Calculated properties

Sr2GeO4 (Fddd, no. 70), silicon substituting for germanium (SiGe), 1 in 4 by DFT-r2SCAN => theoretical maximum gap around the Fermi energy 4.223 eV, theoretical HOMO-LUMO energy gap ΔE_HL 4.223 eV
RbMgCrF6 (P312) by DFT-PBEsol => theoretical maximum gap around the Fermi energy 2.351 eV, theoretical HOMO-LUMO energy gap ΔE_HL 2.351 eV
ordered Cd0.75Hg0.25S0.5Te0.5 (R3m, no. 160), phosphorus substituting for sulfur (PS) (next to 4 Cd), 1 in 8 by DFT-HSE06 => theoretical maximum gap around the Fermi energy 0.687 eV, theoretical HOMO-LUMO energy gap ΔE_HL 0.000 eV
Ga3Al4BN8 (Cm, no. 8) by DFT-r2SCAN => theoretical maximum gap around the Fermi energy 3.461 eV, theoretical HOMO-LUMO energy gap ΔE_HL 3.461 eV
ZnSeO3 (Pnma, no. 62) by RS-DDH => theoretical maximum gap around the Fermi energy 5.870 eV, theoretical HOMO-LUMO energy gap ΔE_HL 5.870 eV
Cd6ZnS4Se3 (R3m, no. 160), neutral cadmium vacancy (VCd) (site 4 of 6), 42-atom cell by DFT-r2SCAN (remark: doubtful: the moment doesn't fit the electron count, so bands are partly filled on this k-mesh) => theoretical maximum gap around the Fermi energy 1.008 eV, theoretical HOMO-LUMO energy gap ΔE_HL 0.000 eV
Hg3ZrSe2Cl6 (P2_1/c, no. 14), cadmium substituting for mercury (CdHg) (site 1 of 2), 1 in 6 by HSE06+D3(BJ) => theoretical maximum gap around the Fermi energy 3.580 eV, theoretical HOMO-LUMO energy gap ΔE_HL 3.580 eV
ordered CuBS0.5Se1.5 (C2, no. 5), phosphorus substituting for sulfur (PS), 1 in 4 by DD-RSH-CAM => theoretical maximum gap around the Fermi energy 1.517 eV, total spin moment per cell 1 Bohr magnetons, largest local magnetic moment (spin contribution) 0.167 Bohr magnetons
ZnAl2SnO6 (R3) by HISS => theoretical maximum gap around the Fermi energy 5.919 eV, theoretical HOMO-LUMO energy gap ΔE_HL 5.919 eV
double perovskite MgLa2GeO6, neutral lanthanum vacancy (VLa), 30-atom cell by DFT-HSE06 => theoretical maximum gap around the Fermi energy 4.402 eV, theoretical HOMO-LUMO energy gap ΔE_HL 0.368 eV, total spin moment per cell 3 Bohr magnetons, largest local magnetic moment (spin contribution) 0.634 Bohr magnetons
InGa2AlAs4 (I-4), neutral Ga vacancy (site 1 of 2), 32-atom cell by DFT-r2SCAN => theoretical maximum gap around the Fermi energy 0.961 eV, theoretical HOMO-LUMO energy gap ΔE_HL 0.000 eV
Ca2Ta2O7 (Fd-3m, no. 227) by optB88-vdW => theoretical maximum gap around the Fermi energy 2.299 eV, theoretical HOMO-LUMO energy gap ΔE_HL 2.299 eV
KN2O2SF5 (P2_1/m, no. 11), phosphorus substituting for nitrogen (PN) (2-fold site), 1 in 8 by r²SCAN+D3(BJ) => theoretical maximum gap around the Fermi energy 2.591 eV, theoretical HOMO-LUMO energy gap ΔE_HL 2.591 eV
BiCrS3 (P-1, no. 2) by B3PW91 => theoretical maximum gap around the Fermi energy 1.675 eV, theoretical HOMO-LUMO energy gap ΔE_HL 1.675 eV, largest local magnetic moment (spin contribution) 3.080 Bohr magnetons
Rb2PdBr4Cl2 (I4/mmm, no. 139) by HSE06+SOC => theoretical maximum gap around the Fermi energy 1.387 eV, theoretical HOMO-LUMO energy gap ΔE_HL 1.387 eV
CaBi2HfO6 (R3), Hg substituting for Bi (site 2 of 2), 1 in 6 by HSEsol => theoretical maximum gap around the Fermi energy 1.547 eV, theoretical HOMO-LUMO energy gap ΔE_HL 0.833 eV, total spin moment per cell 1 Bohr magnetons, largest local magnetic moment (spin contribution) 0.186 Bohr magnetons
AgRhGeS4 (Imma, no. 74) by vdW-DF3-opt2 => theoretical maximum gap around the Fermi energy 0.673 eV, theoretical HOMO-LUMO energy gap ΔE_HL 0.673 eV
ilmenite CdSnO3, vanadium substituting for tin, 1 in 8 by DD-RSH-CAM (remark: doubtful) => theoretical maximum gap around the Fermi energy 3.748 eV [expt.: undoped CdSnO3 (ilmenite, R-3): band gap 3.07 eV]
Ba2In2O5 (Ima2) by DFT (LDA) => theoretical maximum gap around the Fermi energy 0.913 eV, theoretical HOMO-LUMO energy gap ΔE_HL 0.913 eV [expt.: optical gap 2.94 eV (at an unstated temperature, by diffuse reflectance spectroscopy, on a polycrystal)]
beta-GaN, gold substituting for gallium (AuGa), 1 in 16 by DD-r²SCANH => theoretical maximum gap around the Fermi energy 1.327 eV, theoretical HOMO-LUMO energy gap ΔE_HL 0.000 eV, total spin moment per cell 2 Bohr magnetons, largest local magnetic moment (spin contribution) 0.500 Bohr magnetons [expt.: undoped GaN (cubic, F-43m): band gap 3.3 eV]
Ba4Ga8PSe15 (P2, no. 3) by DFT-HSE06 => theoretical maximum gap around the Fermi energy 1.097 eV, theoretical HOMO-LUMO energy gap ΔE_HL 0.975 eV, largest local magnetic moment (spin contribution) 0.457 Bohr magnetons
ordered Zr0.5Ti0.5SiO4 (Cm, no. 8) by DFT-HSE06 => theoretical maximum gap around the Fermi energy 4.782 eV, theoretical HOMO-LUMO energy gap ΔE_HL 4.782 eV
ordered Ga0.75Al0.25As0.5Sb0.5 (Cmm2, no. 35) by DFT-HSE06 => theoretical maximum gap around the Fermi energy 0.802 eV, theoretical HOMO-LUMO energy gap ΔE_HL 0.802 eV
ordered Ga0.4Al0.6P0.8Sb0.2 (Imm2, no. 44), arsenic substituting for phosphorus (AsP) (site 3 of 4), 1 in 12 by r²SCAN+D3(BJ) => theoretical maximum gap around the Fermi energy 1.055 eV, theoretical HOMO-LUMO energy gap ΔE_HL 1.055 eV